nevskite (BiSe) (P-3m1), neutral antisite Se on the Bi sublattice (site 3 of 3), 36-atom simulation cell; LDA; calculated widest gap near the Fermi level: 0.221 eV; calculated gap between filled and empty levels: 0.000 eV
ordered Ge0.3Si0.7 (Cm), substitutional P on the Si site (site 6 of 7), 1/21 substitution; GFN1-xTB (tight binding); calculated widest gap near the Fermi level: 0.443 eV; calculated gap between filled and empty levels: 0.000 eV; vs experiment: Ge0.3Si0.7 (alloy, amorphous): optical gap = 1.55 eV (film, hydrogenated (a-Si1-xGex:H), glow discharge)
CdGa2O4 spinel, substitutional Al on the Ga site, 1/8 substitution; PBE0@PBE; calculated widest gap near the Fermi level: 3.885 eV; calculated gap between filled and empty levels: 3.885 eV; vs experiment: undoped CdGa2O4 (Fd-3m): band gap = 3.5 eV (powder, diffuse reflectance)
SiO2 (C2), substitutional Ga on the Si site (site 3 of 4), 12.5% Ga doping; PBEsol; calculated widest gap near the Fermi level: 5.556 eV; calculated gap between filled and empty levels: 0.092 eV; vs experiment: undoped SiO2 (phase not stated): band gap = 9.0 eV (indirect)